First-principles data

1. CsAgHfSe₃ (P2₁/m): r2SCAN+rVV10 volume per atom 28.1 Å3/atom
2. Na₂AlThHO₄ (I4/mcm): GGA-PBEsol volume per atom 11.6 Å3/atom
3. Mg₈Hg₃Al₂Se₁₂S₂ (P-4m2): r2SCAN+rVV10 volume per atom 25.8 Å3/atom
4. Tl4Al6SiO13 (I-4c2): r²SCAN volume per atom 16.0 Å3/atom
5. RaBi2Te4 (R-3m): r2SCAN+rVV10 volume per atom 38.0 Å3/atom
6. IrPtGe₂ (Pmn2₁): r²SCAN volume per atom 15.9 Å3/atom
7. Zr₂TaSi₂ (Immm): r²SCAN volume per atom 18.0 Å3/atom
8. PdTlPb (Fmmm): r²SCAN volume per atom 23.1 Å3/atom
9. Si3N4 (R3): r²SCAN volume per atom 11.0 Å3/atom; vs experimental value: Si3N4 (P63/m): volume = 10.40 Å³/atom (295 K, diffraction)
10. ZnPt₂Ru₃O₁₂ (Cmm2): r²SCAN volume per atom 10.7 Å3/atom
11. Sc₅Te₆Se₂ (C2/m): r2SCAN+rVV10 volume per atom 28.6 Å3/atom
12. KIr₂Si₂ (I4/mmm): r²SCAN volume per atom 18.5 Å3/atom
13. Cu₂₉S₄ (P4mm): r2SCAN+rVV10 volume per atom 12.5 Å3/atom
14. BaMgHfSe4 (Pnma): r²SCAN volume per atom 26.4 Å3/atom
15. Sr3Ni4 (P-3m1): r2SCAN+rVV10 volume per atom 25.6 Å3/atom
16. Ca₃Ge₄S₇ (R3): r2SCAN+rVV10 volume per atom 22.1 Å3/atom
17. Sc₅Ir₂Ga₅ (Immm): r²SCAN volume per atom 18.0 Å3/atom
18. dolomite-type SrSn(BO₃)₂: r2SCAN+rVV10 volume per atom 11.8 Å3/atom; vs experimental value: volume = 11.82 Å³/atom (diffraction)
19. Sc₂Co₃Ga (P6₃/mmc): r²SCAN volume per atom 14.6 Å3/atom
20. Li2Sc2Hf2N5 (P-3m1): r²SCAN volume per atom 12.7 Å3/atom
21. CsInB₂N₂ (P-6m2): r2SCAN+rVV10 volume per atom 23.8 Å3/atom
22. Li₃Cu₃MgTe₄ (R3m): r2SCAN+rVV10 volume per atom 20.3 Å3/atom
23. In2Se5 (P212121): r2SCAN+D4 volume per atom 29.0 Å3/atom
24. CsRbSn₂I₄Br₂ (Pmc2₁): r2SCAN+rVV10 volume per atom 42.0 Å3/atom
25. Ni₃Sn₂Si₂ (P2₁/m): r²SCAN volume per atom 15.6 Å3/atom
26. GaTiF6 (P-1): HSE06 volume per atom 13.6 Å3/atom
27. PdPtGe₂ (P2₁/m): r²SCAN volume per atom 16.3 Å3/atom
28. LaY₂O₃(OH)Se (R-3m): r2SCAN+rVV10 volume per atom 15.6 Å3/atom
29. Zr₃Ru₄Al₁₂ (P6₃/mmc): r²SCAN volume per atom 15.8 Å3/atom
30. NaGdZn₆V₁₆O₄₈ (P1): r²SCAN volume per atom 11.3 Å3/atom
31. Ti₄Ni₃Pd₉ (P-6m2): r²SCAN volume per atom 14.0 Å3/atom
32. ReFeIr₂ (P4/mmm): r²SCAN volume per atom 13.9 Å3/atom